Within LDA, Ta4CrC5 (R-3m) (remark: doubtful: it includes the strain energy of another functional's geometry) is found to have a formation energy of -0.48 eV/atom.
Within SevenNet-l3i5 (machine-learned potential), BaPbSn2O6 (Pmm2) is found to have a softest optical mode frequency at q = 0 (negative if unstable) of 35.33 cm^-1.
wurtzite indium nitride (P6$_{3}$mc, no. 186) (-0.75% isotropic strain within the (10-10) plane) was studied in PBE, where its mean atomic volume equals 15.9 Å³ per atom. Measurements on unstrained InN (P63mc) find a volume of 15.39 Å³/atom (diffraction).
Within PET-OMat-S (machine-learned potential), ordered Sn$_{0.8}$Si$_{0.2}$ (R-3m, no. 166) is found to have a bulk modulus of 39 GPa.
Ag2ClI (Amm2) was studied in LDA (remark: doubtful: it relaxed to a cell whose proportions differ from the given one's by over 8%), where its mean density of states in a window of roughly ±0.2 eV centred on E$_{F}$ equals 0.012 states/eV per atom.
Within PBEsol0, rock-salt strontium telluride is found to have a calculated energy gap of 3.25 eV. In the lab, it shows a smallest direct gap of 3.6 eV (optical spectroscopy).
A 2D sheet of WMoS$_{2}$Se$_{2}$ (uniaxial Δa/a$_{0}$ = +3.2% at fixed transverse dimensions, with a the shortest lattice vector) was studied in PBE, where its conduction band minimum below the vacuum level equals 4.19 eV.
perovskite-type GdRh$_{3}$B (uniaxial [001] strain of -2.4%) was studied in LDA, where its mean density of states in a window of roughly ±0.2 eV centred on E$_{F}$ equals 0.680 states/eV per atom, its spin polarization around the Fermi energy equals 0.02 % and its largest atomic spin magnetic moment equals 6.908 μ_B.
Within PBE, hafnium cobalt nickel silicide (Hf$_{2}$CoNi$_{2}$Si$_{4}$) (Imm2, no. 44) (at 12 GPa) is found to have a mean density of states in a window of roughly ±0.2 eV centred on E$_{F}$ of 0.454 states/eV per atom.
Within PBEsol, a 2D sheet of ordered As$_{2}$Se$_{1.5}$S$_{1.5}$ (uniaxial strain of +2% parallel to the shortest primitive vector) (remark: doubtful: it relaxed to a cell whose proportions differ from the given one's by over 8%) is found to have an ionization potential (IP) of 5.42 eV.
magnesium zinc oxide (MgZn$_{2}$O$_{3}$) (Cm, no. 8) was studied in PBE, where its calculated lowest direct bandgap equals 1.517 eV. As measured, MgZn2O3 (alloy, P63mc) has a band gap of 3.99 eV (film, optical transmission).
rock-salt tin selenide was studied in PW91, where its G$_{Hill}$ equals 28.96 GPa, its isotropic Young's modulus in the Voigt–Reuss–Hill (VRH) scheme equals 72.68 GPa, its C11 equals 125.1 GPa, its C12 equals 11.58 GPa, its C44 equals 17.80 GPa and its Poisson's ratio from the Hill-averaged bulk and shear moduli equals 0.255. In experiments on SnSe (Pnma), the Poisson's ratio is 0.37 (ultrasonic pulse echo). In experiments on SnSe (α, Pnma), the shear modulus is 16 GPa and the Young's modulus is 39 GPa.
Within SevenNet-l3i5 (machine-learned potential), Fe3Ni3AlSb (Amm2) is found to have a formation energy of -0.18 eV/atom.
Within PBE, chromium tungsten nitride (CrWN$_{2}$) (P-3m1, no. 164) (remark: doubtful) is found to have a mean atomic volume of 9.2 Å³ per atom.
A 2D sheet of Sb$_{2}$SeTe$_{2}$ (isotropic in-plane strain of +4.8%) was studied in PW91, where its total energy per atom referenced to zero strain equals 32.60 meV/atom and its mean normal membrane stress (tension positive) equals 3.211 N/m.
manganese cobalt boride (MnCoB$_{2}$) (Pmn2$_{1}$, no. 31) was studied in PBEsol, where its mean atomic volume equals 7.8 Å³ per atom.